[DFT (PBEsol)] ZrNi4Zn in F-43m: near-Fermi-level density of states (DOS, window half-width ≈ 0.2 eV) = 0.614 states/eV per atom
[PBE+D3(BJ)] HfSSe in C2/m, +1.2% shear strain between [010] and [100] (remark: doubtful): electron band mass = 0.42 mₑ
[PBE+D3(BJ)] hexagonal close-packed Mg, +1.5% (10-10) biaxial strain: volume per atom = 22.0 Å³/atom; vs experimental value: unstrained Mg (P63/mmc): volume = 23.24 Å³/atom (diffraction)
[SCAN] Fe2CoPtNi4 in Pmmm, #47: volume per atom = 11.3 Å³/atom
[HSEsol] Tl2PbSnBr6 in P4/m, at 4 GPa: calculated smallest direct gap = 0.804 eV
[rigid-ion Morse (force field)] CaSrSn2O6 in Fm-3m, #225: longitudinal wave velocity of the polycrystalline aggregate = 6.973 km/s, polycrystalline transverse sound velocity = 4.019 km/s, Debye temperature from elastic constants = 562.0 K
[PET-OMAD-S (machine-learned potential)] PtReS4 in P2/m (remark: doubtful: it includes the strain energy of another functional's geometry): formation energy = -0.30 eV per atom
[DFT (PBEsol)] GdFe2 in F-43m: a-axis length = 7.126 Å, volumetric mass density = 9.872 g/cm^3, mean nearest-neighbour (NN) spacing = 2.662 Å
[WC] ordered Cd0.5Zn0.5Se in P3m1, #156, +1% (0001) biaxial strain: volume per atom = 25.9 Å³/atom
[DFT (PBE)] ordered Mg0.5Zn0.5O in P-4m2, #115, +0.75% (001) biaxial strain: energy relative to the unstrained structure = 0.372 meV/atom, mean biaxial stress (tension positive) = 0.709 GPa
[rVV10] ScB3N4 in P-6m2, #187: near-Fermi-level density of states (DOS, window half-width ≈ 0.2 eV) = 0.194 states/eV per atom
[DFT (PBEsol)] ThCr2Si2-type LaCo2P2 in I4/mmm, #139, ferromagnetic order: near-Fermi-level density of states (DOS, window half-width ≈ 0.4 eV) = 0.783 states/eV per atom, spin polarization near the Fermi level = 16.74 %, largest local spin magnetic moment μ_spin = 0.394 Bohr magnetons; vs experimental value: LaCo2P2 (tetragonal ThCr2Si2-type, I4/mmm): ordered moment = 0.44 μB (for Co, neutron powder diffraction)
[PET-OMat-S (machine-learned potential)] LaCrGe3 in P63/mmc, #194, +3% strain applied along the [11-20] axis: volume per atom = 19.6 Å³/atom; vs experimental value: unstrained LaCrGe3 (P63/mmc): volume = 19.20 Å³/atom (295 K, diffraction)
[GW (G0W0@PBEsol)] GaAl2N3 in P3m1, #156: calculated smallest direct gap = 4.375 eV; vs experimental value: GaAl2N3 (alloy, P63mc): band gap = 4.87 eV (film, optical transmittance and reflectance)
[GLLB-SC] GeSi5 in Pmma, -1.6% uniaxial strain along [010] (remark: doubtful: the k-points may have missed a band edge, or a crossing of bands): calculated energy band gap = 0.81 eV
[DFT (PBE)] ZnSiO3 in Ibam, #72, -1.5% (001) biaxial strain: longest O bond length in the first coordination shell = 1.641 Å, strain component in the direction normal to (001) = 1.210 %
[rev-vdW-DF2] Ga3AlB2N6 in Cm, #8: electron band mass = 0.35 mₑ
[DFT (PBEsol)] TiTaC2 in P4/mmm, #123: volume per atom = 10.5 Å³/atom
[DFT (PBE)] RhCoAu2 in C2/m, #12: near-Fermi-level density of states (DOS, window half-width ≈ 0.2 eV) = 1.239 states/eV per atom, avg. Fermi velocity vF = 2.803 10⁵ m/s, spin polarization near the Fermi level = -62.04 %, largest local spin magnetic moment μ_spin = 1.888 Bohr magnetons
[vdW-DF-cx] BaNi2P2O8 in R-3, #148: magnetic moment = 0.00 μB/atom
[DFT (PBEsol)] HfTa2C3 in C2/m: calculated energy band gap = 0.00 eV
[DFT-LDA] CdZn5S3Se3 in Cm, #8, +3% (100) biaxial strain: electron band mass = 0.11 mₑ
[GFN1-xTB (tight binding)] Nb2Mo2SSe7 in P3m1, #156: volume per atom = 18.4 Å³/atom
[PBE0@PBE] Pb3Ge3WO12 in R3, +1% biaxial strain in the (0001) plane: calculated energy band gap = 5.69 eV
[revPBE] rock-salt VN in Fm-3m, #225: near-Fermi-level density of states (DOS, window half-width ≈ 0.2 eV) = 0.877 states/eV per atom, avg. Fermi velocity vF = 4.160 10⁵ m/s
[PET-OMat-S (machine-learned potential)] PbHgSSe in P4/mmm, #123: bulk modulus B0 = 50 GPa
[DFT (PBE)] Ag2ZnPbS4 in I-42m, #121, -1.2% (100) biaxial strain: lattice parameter c = 11.87 Å, volumetric mass density = 5.290 g/cm^3, mean nearest-neighbour (NN) spacing = 2.439 Å, shortest S–neighbor distance in the first coordination shell = 2.371 Å, longest S bond length in the first coordination shell = 2.606 Å, strain component in the direction normal to (100) = 1.774 %
[MACE-MPA-0 (machine-learned potential)] ordered Sn0.125Ge0.875 in P-43m, #215: bulk modulus B0 = 65 GPa
[RPBE] MnFe2Ni9 in P4/mmm, #123, +0.75% (001) biaxial strain: magnetic moment = 1.23 μB/atom
[HSE03] KGaF4 in I-4m2, #119: calculated energy band gap = 7.20 eV
[DFT (PBEsol)] CuIn in P4/mmm, #123, in the unit cell of AgIn: near-Fermi-level density of states (DOS, window half-width ≈ 0.2 eV) = 0.393 states/eV per atom, avg. Fermi velocity vF = 11.20 10⁵ m/s
[RPBE] BaSrTi2O6 in P4/mmm, #123: calculated smallest direct gap = 2.060 eV; vs experimental value: BaSrTi2O6 (alloy, Pm-3m): smallest direct gap = 3.96 eV (film, optical transmittance)